compound, symmetry, case, method, remark, result, experiment
LiAg2Cd, P4/mmm, "(110) surface, 4.5 Å film", PBE+D3(BJ), -, calculated energy gap 0.00 eV, -
Mg2Ag(001) surface, "I4/mmm, no. 139", 10.1 Å film, GGA-PBEsol, -, average nearest-neighbour interatomic distance 2.812 angstrom; vertical distance between the film's topmost and bottommost nuclei 8.334 angstrom; minimum nearest-neighbour distance 2.798 angstrom, -
RbNaLi2O2(100) surface, "Pmn21, no. 31", 3.4 Å film, SCAN, -, EA 1.07 eV, -
Ti3MoSi3Ge, "Pmm2, no. 25", "Ga_Si (site 3 of 3), under -2.4% of biaxial strain in the (001) plane (on the ordered crystal's own axes), 16.7% Ga", GGA-PBEsol, -, density of states N(E) averaged over approximately EF ± 0.4 eV 0.643 states/eV per atom, -
NiAs-type NiTe(11-20) surface, "P63/mmc, no. 194", 6.0 Å film, GGA-PBEsol, -, average nearest-neighbour interatomic distance 2.506 angstrom; vertical distance between the film's topmost and bottommost nuclei 4.033 angstrom; minimum nearest-neighbour distance 2.480 angstrom, -
hexagonal diamond Si, -, "neutral H_i, 36-atom cell, from the pure elements", GGA-PBEsol, -, energy of formation 1.42 eV, -
TiMoSeTe3, P3m1, "neutral Mo-on-Ti antisite, 24-atom cell, from the pure elements", DFT-LDA, doubtful: it includes the strain energy of another functional's geometry, energy of formation 1.82 eV, -
BiSeCl(010) surface, "Pnma, no. 62", 8.3 Å film, DFT-LDA, -, "calculated direct gap Eg,dir 1.983 eV", -
Pb3Si2C3, -, "As_Pb (next to 1 C) in a sheet, 16.7% As", GGA-PBEsol, -, density of states N(E) averaged over approximately EF ± 0.4 eV 0.187 states/eV per atom, -
GaAlB2N4, "Cm, no. 8", -, PET-OMat-S+D3(BJ) (machine-learned potential), -, minimum optical phonon frequency ω_min at the Γ point (imaginary modes negative) 188.5 cm^-1, -
MoO3-II, -, "atomically thin sheet, 1 layer", rev-vdW-DF2, -, valence band maximum below the vacuum level 8.68 eV, MoO3 (Pnma): ionisation energy = 9.5 eV
Td-WTe2, -, "atomically thin sheet, 2 layers", r2SCAN+rVV10, -, work function 4.55 eV, "WTe2 (Pmn21): work function = 4.9 eV ((001) face, laser ARPES)"
Ge2Si(100) surface, "Imma, no. 74", "4.0 Å film, hydrogen-capped", DFT-LDA, -, EA 2.63 eV, -
body-centered cubic Au, -, -, RPBE, -, density of states N(E) averaged over approximately EF ± 0.4 eV 0.298 states/eV per atom, -
Ga3Al2P2As3(100) surface, "Imm2, no. 44", 8.0 Å film, DFT-LDA, doubtful: it includes the strain energy of another functional's geometry, E_surf 0.93 J/m^2, -
ThGeTe, "I4/mmm, no. 139", -, GGA-PBEsol, doubtful, density of states N(E) averaged over approximately EF ± 0.2 eV 0.161 states/eV per atom, -
KFe2As2, I4/mmm, "neutral Fe vacancy, 25-atom cell", GGA-PBEsol, -, density of states N(E) averaged over approximately EF ± 0.4 eV 0.707 states/eV per atom; spin polarisation in the vicinity of the Fermi level -32.69 %; total magnetization of the cell 4.085 μB; largest on-site spin moment 1.385 μB, -
Ti3WTe6S2, -, atomically thin sheet, GGA-PBEsol, -, average nearest-neighbour interatomic distance 2.552 angstrom; separation of the outermost nuclei along the surface normal 3.821 angstrom; cell length a 6.905 angstrom; b 12.19 angstrom; average distance d_avg from W to the 6 nearest atoms 2.675 angstrom; average distance d_avg from Ti to the 6 nearest atoms 2.670 angstrom, -
BaPtSi3(100) surface, "I4mm, no. 107", 8.8 Å film, r²SCAN, -, work function 3.70 eV, -
FeB-type LaSi, "Pnma, no. 62", -, r²SCAN, -, density of states N(E) averaged over approximately EF ± 0.2 eV 0.780 states/eV per atom, -
Na2TeO3(100) surface, "Pma2, no. 28", 21.2 Å film, r²SCAN, -, "calculated direct gap Eg,dir 3.616 eV", -
Ti3NbN4, R-3m, "(11-20) surface, 4.5 Å film", DFT-LDA, -, E_surf 3.21 J/m^2, -
ZnSnPAs(11-20) surface, "R3m, no. 160", 6.2 Å film, GGA-PBE, doubtful, density of states N(E) averaged over approximately EF ± 0.2 eV 0.279 states/eV per atom, -
ordered ZnS0.75Se0.25(11-20) surface, "P3m1, no. 156", 5.7 Å film, GGA-PBEsol, -, EA 3.47 eV, -
ordered Cd0.5Zn0.5O(010) surface, "Pmc21, no. 26", 6.1 Å film, HSE06@PBE, -, EA 4.95 eV, -
Sr5P3O12, "P-1, no. 2", -, GGA-PBE, -, mass density 4.776 g/cc; average nearest-neighbour interatomic distance 1.909 angstrom; cell length a 5.587 angstrom; b 5.601 angstrom; unit-cell edge length c 8.036 angstrom; average distance d_avg from P to the 6 nearest atoms 1.880 angstrom, -
TlIn3N4, "P3m1, no. 156", "Hg_In (site 2 of 3), 1 in 12", HSE, doubtful, total magnetization of the cell 0.000 μB; largest on-site spin moment 0.000 μB, -
ordered Mg0.125Zn0.875O, "Pm, no. 6", "neutral V_O (site 4 of 8), 32-atom cell, from the pure elements", MACE-MPA-0 (machine-learned potential), -, energy of formation 4.40 eV, -
HgTe, "P3221, no. 154", -, GGA-PBE, -, formation energy from the elements -0.14 eV atom⁻¹, "HgTe (cubic, F-43m): formation enthalpy = -32.2 kJ/mol, or -0.167 eV/atom (298 K)"
VSe2, "P-3m1, no. 164", "atomically thin sheet, 2 layers", DFT-LDA, -, net magnetic moment μ 0.00 Bohr magnetons per atom, -
ZnTe, -, "(10-10) film, about 11 Å thick", GGA-PBEsol, -, valence band maximum below the vacuum level 5.15 eV, -
MgZn2O3, "R3, no. 146", "Al_Zn (site 2 of 2), 1 in 8", GGA-PBE, doubtful: it includes the strain energy of another functional's geometry, substitution energy E_sub -2.15 eV, -